DFT results

Task: estimate the PBE result for Li2GeTeO6 (space group R3) (-0.5% biaxial strain in the (11-20) plane).
Answer: volume 9.7 Å³/atom

Q: What does PBEsol give for TaWTiN3 (space group P-6)?
A: The volume is 10.6 Å³/atom.

Task: estimate the GFN1-xTB (tight binding) result for ordered Sn0.125Si0.375Ge0.5 (space group R3m) (-1.5% biaxial strain in the (0001) plane).
Answer: volume 23.8 Å³/atom

Task: estimate the SevenNet-l3i5 (machine-learned potential) result for SnO2 (space group P3221).
Answer: elastic constant C44 6.80 GPa, Poisson's ratio (Hill average) 0.303, longitudinal speed of sound in a polycrystal 2.303 km/s, transverse speed of sound in a polycrystal 1.225 km/s and elastic Debye temperature 155.4 K
Experiment gives SnO2 (P42/mnm) a Poisson's ratio of 0.291 (polycrystal, 293 K), a transverse speed of sound of 3.75 km/s (polycrystal, ultrasonic) and a Debye temperature of 570 K. Experiment gives SnO2 (rutile, P42/mnm) a longitudinal speed of sound of 7.14 km/s (polycrystal).

Q: What does MACE-MPA-0 (machine-learned potential) give for FeAlO3 (space group R32) (remark: not the ground state)?
A: The bulk modulus is 156 GPa.

Task: estimate the r2SCAN result for In2PtLi (space group Fm-3m).
Answer: density of states within about 0.2 eV of the Fermi level 0.230 states/eV per atom and mean Fermi velocity 11.89 10⁵ m/s

Task: estimate the PET-OMAD-S (machine-learned potential) result for ordered Mo0.5W0.5N (space group P-6m2) (P-6m2 order with 6% unlike pairs).
Answer: formation energy -0.51 eV/atom

Q: What does PBEsol give for α-CoNaO2 (+3% uniaxial strain along [1-100]) (remark: doubtful)?
A: The hole mass (harmonic mean over directions) is 4.934 m_e.

Task: estimate the PBE result for ZnAl2GeN4 (space group Pm).
Answer: volume 11.3 Å³/atom

Task: estimate the LDA result for ordered Mo0.75W0.25S2 (space group Imm2).
Answer: bulk modulus 69 GPa

Task: estimate the PBE result for TaLuO4 (space group P-4m2) (at 4 GPa).
Answer: volume 11.1 Å³/atom
As measured, TaLuO4 (P2/c) at ambient pressure has a volume of 11.92 Å³/atom (diffraction).

Q: What does r2SCAN+D3(BJ) give for Ga4In4SSe7 (space group P3m1)?
A: The formation energy is -0.66 eV/atom.

Task: estimate the PET-MAD-S 1.6 (machine-learned potential) result for C3GeSi6 (space group R3m).
Answer: lowest optical phonon at the zone centre (negative if imaginary) 96.83 cm⁻¹

Task: estimate the PET-OMAD-S (machine-learned potential) result for Sc3Y2N5 (space group I4/mmm).
Answer: formation energy -1.94 eV/atom

Task: estimate the PBEsol result for ZnSO4 (space group Pnma) (-1.6% uniaxial strain along [010]) (remark: doubtful: the cell may not be fully relaxed).
Answer: lattice constant a 8.652 Å, lattice constant c 4.788 Å, density 3.939 g/cm³ and mean transverse strain 0.388 %
Experiment gives ZnSO4 (Pnma) a = 8.604, b = 6.746, c = 4.774 Å (crystal structure refinement, on the paper's own axes). Experiment gives unstrained ZnSO4 (zinkosite, Pnma) a density of 3.883 g/cm³ (298 K).

Task: estimate the HSE06 result for SnMg2SiAs4 (space group I-4) (-1% biaxial strain in the (110) plane).
Answer: theoretical smallest direct gap 1.896 eV

Task: estimate the LDA result for ordered Ta0.75Nb0.25C (space group Pmm2) (+1.5% uniaxial strain along [001], other dimensions held).
Answer: density of states within about 0.2 eV of the Fermi level 0.808 states/eV per atom, energy relative to the unstrained cell 4.263 meV/atom and uniaxial stress, positive in tension 7.992 GPa

Q: What does LDA give for MoSeTe (space group C2/m) (remark: doubtful: it includes the strain energy of another functional's geometry)?
A: The energy relative to the Pm order is 6.482 meV/atom.

Q: What does PBE give for ordered Ge0.5Si0.5O2 (space group I-4) (+0.75% biaxial strain in the (001) plane)?
A: The static dielectric constant is 4.5.

Task: estimate the MACE-MPA-0 (machine-learned potential) result for NiCo (space group Imma).
Answer: energy relative to the R-3m order -1.871 meV/atom

Q: What does PET-MAD-S 1.6 (machine-learned potential) give for Hg6S5Se (space group P3m1)?
A: The elastic constant C44 is 10.77 GPa, the Poisson's ratio (Hill average) is 0.385, the longitudinal speed of sound in a polycrystal is 3.061 km/s, the transverse speed of sound in a polycrystal is 1.324 km/s and the elastic Debye temperature is 148.9 K.

Task: estimate the PET-OMat-S (machine-learned potential) result for hexagonal NiMg2 (+1.2% biaxial strain in the (11-20) plane).
Answer: volume 17.2 Å³/atom
In the lab, unstrained NiMg2 (P6222) shows a volume of 17.25 Å³/atom (diffraction).

Task: estimate the PBE+D3(BJ) result for TaTe2 (space group R-3m).
Answer: density 9.335 g/cm³, mean distance to the nearest neighbour 2.789 Å, lattice constant a 3.616 Å, lattice constant c 20.56 Å and mean distance from the Te site to its 3 nearest neighbours 2.789 Å
As measured, it has a density of 9.4 g/cm³ (rhombohedral).

Task: estimate the rev-vdW-DF2 result for AlCrO2Cl2 (space group Pmm2) (+1.5% uniaxial strain along [010]).
Answer: volume 15.5 Å³/atom